Computed values

Crystal & Symmetry & System & Theory & Remark & Atomic volume [Å³/atom] & experimental value \\
\hline
SrCuO2 & Cmcm & - & r²SCAN & - & 14.3 & - \\
V$_5$Se$_4$ & I4/m & at 4 GPa & r²SCAN & - & 15.4 & - \\
ordered Cs$_2$KSb$_{0.5}$P$_{0.5}$ & P$\bar{6}$m2 & uniaxial strain ε = +2% along [0001] & HSE06 & - & 47.5 & - \\
Y$_4$PtTe$_3$ & Cmmm & - & PBEsol & - & 27.4 & - \\
CdHg2Te3 & F222 & - & Stillinger-Weber (force field) & doubtful: it relaxed to a cell whose proportions differ from the given one's by over 8% & 28.2 & - \\
BaLaFeNbO6 & Cm & - & PBEsol & - & 12.9 & - \\
PbSiO$_3$ & Pm$\bar{3}$m & - & r²SCAN & - & 10.2 & PbSiO3 (P2/c): volume = 14.93 Å³/atom (diffraction) \\
Sc4AsTeSe3 & P-1 & P-1 order with 39% unlike pairs & PBEsol & - & 22.5 & - \\